DFT results

| crystal | space group | functional | volume [Å³/atom] | observed |
|---|---|---|---|---|
| tetragonal Fe2BaAs2 | I4/mmm | r2SCAN | 21.5 | volume = 20.43 Å³/atom (293 K, diffraction) |
| cubic PtBaGe | P213 | r2SCAN+rVV10 | 25.7 | volume = 25.59 Å³/atom (diffraction) |
| ZnGa2GeN4 | I-42m | r2SCAN+rVV10 | 11.3 | - |
| GaMo4Se4S4 | F-43m | r2SCAN | 19.9 | - |
| KS2O3 | Cc | r2SCAN+rVV10 | 17.5 | volume = 18.19 Å³/atom (diffraction) |
| Mn2Ta Laves phase | - | r2SCAN | 14.2 | volume = 13.26 Å³/atom (diffraction) |
| orthorhombic AgY2Se | Cmcm | r2SCAN+rVV10 | 24.2 | - |
| orthorhombic In2IrSm | Cmcm | r2SCAN | 22.3 | - |
| orthorhombic LaTe3 | Cmcm | r2SCAN+rVV10 | 32.5 | - |
| zinc-blende TiC | - | r2SCAN | 13.1 | TiC (Fm-3m): volume = 10.13 Å³/atom (diffraction) |
| monoclinic Y2BaF8 | C2/m | r2SCAN | 14.0 | - |
| ThCu2Ge2 | I4/mmm | r2SCAN | 17.5 | - |
| pyrochlore Y2Ge2O7 | Fd-3m | HSE06 | 11.0 | Y2Ge2O7 (P41212): volume = 13.02 Å³/atom (diffraction) |
| tetragonal Bi2SnPd6 | I4mm | r2SCAN | 19.3 | - |
| orthorhombic Ta10MgBa4O30 | Imm2 | HSE06 | 13.4 | - |
| Cu2CdSiO4 | Pc | r2SCAN | 11.8 | - |